Computed values

According to r2SCAN, from the elastic constants, Pd3Pt5Se8 (space group P-4) has a vL (polycrystal) of 4.09 km/s, a polycrystalline shear wave velocity vs of 1.84 km/s and a θD from the elastic constants Cij of 225 K.
At the r2SCAN, from the elastic constants level, NaLa2AuO6 (space group P2_1/c) shows a vL (polycrystal) of 4.97 km/s, a polycrystalline shear wave velocity vs of 2.65 km/s and a θD from the elastic constants Cij of 367 K.
According to r2SCAN, from the elastic constants, HgBe5I12 (space group C2) has a vL (polycrystal) of 1.92 km/s, a polycrystalline shear wave velocity vs of 1.12 km/s and a θD from the elastic constants Cij of 103 K.
At the r2SCAN, from the elastic constants level, CsFe4Te4 (space group Cmmm) shows a vL (polycrystal) of 2.55 km/s, a polycrystalline shear wave velocity vs of 1.46 km/s and a θD from the elastic constants Cij of 149 K.
At the r2SCAN+U, from the elastic constants level, Ag2TiO3 (space group P-1) shows a vL (polycrystal) of 4.33 km/s, a polycrystalline shear wave velocity vs of 1.60 km/s and a θD from the elastic constants Cij of 217 K.
According to r2SCAN, from the elastic constants, Na2TaNbO4 (space group P-3m1) has a vL (polycrystal) of 6.62 km/s, a polycrystalline shear wave velocity vs of 3.97 km/s and a θD from the elastic constants Cij of 585 K.
At the r2SCAN, from the elastic constants level, BaCaLa2O2F6 (space group P4mm) shows a vL (polycrystal) of 5.33 km/s, a polycrystalline shear wave velocity vs of 2.80 km/s and a θD from the elastic constants Cij of 365 K.
According to r2SCAN, from the elastic constants, Ag4CdP12 (space group P2_1/c) has a vL (polycrystal) of 4.85 km/s, a polycrystalline shear wave velocity vs of 2.53 km/s and a θD from the elastic constants Cij of 307 K.
According to r2SCAN+U, from the elastic constants, MgNiO2 (space group P4/mmm) has a vL (polycrystal) of 8.26 km/s, a polycrystalline shear wave velocity vs of 4.88 km/s and a θD from the elastic constants Cij of 769 K.
At the r2SCAN, from the elastic constants level, LuVIr2Sb2 (space group I-42d) shows a vL (polycrystal) of 4.56 km/s, a polycrystalline shear wave velocity vs of 2.39 km/s and a θD from the elastic constants Cij of 293 K.
At the r2SCAN, from the elastic constants level, Bi4Ti3O12 (space group I-43d) shows a vL (polycrystal) of 3.70 km/s, a polycrystalline shear wave velocity vs of 2.23 km/s and a θD from the elastic constants Cij of 287 K.
At the r2SCAN, from the elastic constants level, Be5Si2N6 (space group Pmma) shows a vL (polycrystal) of 12.81 km/s, a polycrystalline shear wave velocity vs of 8.02 km/s and a θD from the elastic constants Cij of 1327 K.
According to r2SCAN, from the elastic constants, ZnGaGeN3 (space group P21) has a vL (polycrystal) of 7.38 km/s, a polycrystalline shear wave velocity vs of 4.17 km/s and a θD from the elastic constants Cij of 613 K.
When TiO2 (P42/mnm) is measured, the longitudinal speed of sound is 9.26 km/s (Voigt-Reuss-Hill average of measured elastic constants). When TiO2 (phase not stated) is measured, the transverse speed of sound is 5.13 km/s (298 K) and the Debye temperature is 781 K (298 K, from elastic constants, sound velocities). According to r2SCAN, from the elastic constants, TiO2 (space group C2/m) has a vL (polycrystal) of 6.30 km/s, a polycrystalline shear wave velocity vs of 3.44 km/s and a θD from the elastic constants Cij of 433 K.
According to r2SCAN+U, from the elastic constants, CaCo5O10 (space group C2/c) has a vL (polycrystal) of 5.45 km/s, a polycrystalline shear wave velocity vs of 3.25 km/s and a θD from the elastic constants Cij of 395 K.
According to r2SCAN, from the elastic constants, CaAl4O7 (space group C2/c) has a vL (polycrystal) of 8.06 km/s, a polycrystalline shear wave velocity vs of 4.10 km/s and a θD from the elastic constants Cij of 585 K.